formula; symmetry; case; method; volume per atom [Å^3/atom]; expt.
ScInO3; R32; uniaxially strained by -0.8% along [11-20]; PET-OMAD-S (machine-learned potential); 12; -
PdCoGaAl; P4mm; 8 GPa; PBEsol; 12; -
NbCo2; Fd-3m; -; PBE; 13; volume 12.95 Å³/atom (diffraction)
Ga3N2P; P3m1; -3% biaxial strain in the (0001) plane; PBE; 14; -
CuGaW2O8; P2; -; PET-OMat-S+D3(BJ) (machine-learned potential); 11; -
beta-Si3N4; P6_3/m; -; PBEsol; 10; volume 10.40 Å³/atom (295 K, diffraction)
BaPbSn2O6; P4/mmm; uniaxially strained by -1.6% along [110]; r2SCAN; 14; -
LaLuAl2O6; P-3m1; -; PBEsol; 12; -
Mo2Nb4C3N3; P3m1; -; MACE-MPA-0 (machine-learned potential); 11; -
La3Ti2N3O4; I-4m2; 12 GPa; LDA; 12; -
CuAu-ordered CuInSe2; -; 1.5 GPa; PET-MAD-S 1.6 (machine-learned potential); 24; CuInSe2 (I-42d) at ambient pressure: volume 24.29 Å³/atom (diffraction)
MgTi11Si8; P4/m; -0.8% biaxial strain in the (001) plane; PET-MAD-S 1.6 (machine-learned potential); 15; -